DFT results

(10-10)-oriented rhombohedral Y4Zn3Sn surface (R-3m), 7.3 Å film; DFT-r2SCAN; DOS within ~0.2 eV of EF: 0.822 states/eV per atom
monoclinic TiPtS2Se2 (Pm), neutral V_Pt, 24-atom cell, from the pure elements; PET-MAD-S 1.6 (machine-learned potential) (remark: doubtful: it includes the strain energy of another functional's geometry); formation enthalpy: 2.70 eV
Mg3Pd12Al (P4/mmm), neutral Pd vacancy (site 4 of 5), 32-atom cell; r2SCAN-L; DOS within ~0.4 eV of EF: 0.778 states/eV per atom
PdPtNi2Si4 (Pm); SevenNet-0 (machine-learned potential); ΔHf: -0.56 eV/atom
(11-20)-oriented rhombohedral Pb4SnS2Se3 surface (R-3m), 8.5 Å film; DFT-r2SCAN; calculated band gap: 1.16 eV
tetragonal Sr4Mg3 (I4/mmm); DFT-r2SCAN; ΔHf: -0.01 eV/atom
(001)-oriented orthorhombic BaRhIn2 surface (Cmcm), 4.0 Å film; DFT-PBEsol; electron work function: 3.40 eV
Ca2LaCu4Si4 (Immm), neutral Cu vacancy (4-fold site), 33-atom cell, from the pure elements; DFT (LDA) (remark: doubtful: it includes the strain energy of another functional's geometry); formation enthalpy: 1.29 eV
hexagonal TaSn2 (P6_422); HSEsol+SOC; calculated band gap: 0.00 eV
Hf5TaC6, (010)-oriented slab, about 15 Å thick ({110} on the underlying cubic axes); HISS; DOS within ~0.2 eV of EF: 0.157 states/eV per atom
(001)-oriented tetragonal Mg8Ga surface (I4/mmm), 6.6 Å film; WC (remark: doubtful: it includes the strain energy of another functional's geometry); surface energy γ: 0.88 J/m^2
monoclinic SrCaPd6Ga (Cm); DFT-r2SCAN; B0: 104 GPa
TeO3 (R-3c), Ir substituting for Te, 1 in 8; r2SCANh; calculated largest Eg near the Fermi energy: 1.535 eV; calculated energy gap between occupied and unoccupied states: 1.535 eV; total magnetic moment per cell: 3 Bohr magnetons; maximum spin magnetic moment on a single atom: 1.496 Bohr magnetons; vs experiment: undoped TeO3 (VF3-type rhombohedral (phase I, beta-TeO3), R-3c): band gap 3.25 eV (powder)
Ca3YAl8 (P3m1), Ti substituting for Ca (next to 12 Al and 4 Ca), 1 in 9; DFT-r2SCAN; substitution energy E_sub: 0.78 eV
hexagonal LaCo (P6_3/mmc), neutral V_La, 32-atom cell; DFT-PBEsol; DOS within ~0.4 eV of EF: 0.791 states/eV per atom; electron spin polarization in an energy window around EF: -8.21 %; maximum spin magnetic moment on a single atom: 0.744 Bohr magnetons
VWSn (I4/mmm); WC (remark: doubtful: it includes the strain energy of another functional's geometry); ΔHf: -0.02 eV/atom
orthorhombic Sr2AlPbBi4 (Pmma); DFT-r2SCAN; density: 8.391 g/cm^3; average nearest-neighbor distance: 3.438 angstrom; a-axis lattice constant: 7.214 angstrom; unit cell dimension b: 4.727 angstrom; cell parameter along the c axis: 14.45 angstrom; mean Pb–neighbor distance (12 nearest neighbors): 3.573 angstrom
(10-10)-oriented hexagonal ScTiNi surface (P-62m), 3.6 Å film; DFT-HSE06 (remark: doubtful: it includes the strain energy of another functional's geometry); surface energy γ: 1.81 J/m^2
(110)-oriented monoclinic Gd2OS2 surface (P2_1/c), 10.6 Å film; DFT-PBEsol; E_vac − E_VBM: 4.73 eV
(11-20)-oriented rhombohedral TiV2C2 surface (R-3m), 5.9 Å film; r2SCAN+D3(BJ); DOS within ~0.2 eV of EF: 0.557 states/eV per atom
fergusonite LuTaO4 (C2/c), Ni_Ta, 1 in 4; CAM-B3LYP (remark: doubtful); calculated largest Eg near the Fermi energy: 3.648 eV
rhombohedral Ti4TaV3C4 (R3m), Zr_Ti (site 2 of 2), 1 in 8; r2SCAN+SOC; DOS within ~0.4 eV of EF: 0.738 states/eV per atom
trigonal InGaSeTe (P3m1), neutral O_i, 36-atom cell, from the pure elements; rVV10; formation enthalpy: -1.95 eV
rhombohedral Ti2Fe3Ge2 (R3m), Pt_Fe (site 2 of 3), 1 in 12; DFT (LDA); DOS within ~0.4 eV of EF: 0.893 states/eV per atom; electron spin polarization in an energy window around EF: -30.14 %; total magnetic moment per cell: 4.198 Bohr magnetons; maximum spin magnetic moment on a single atom: 0.937 Bohr magnetons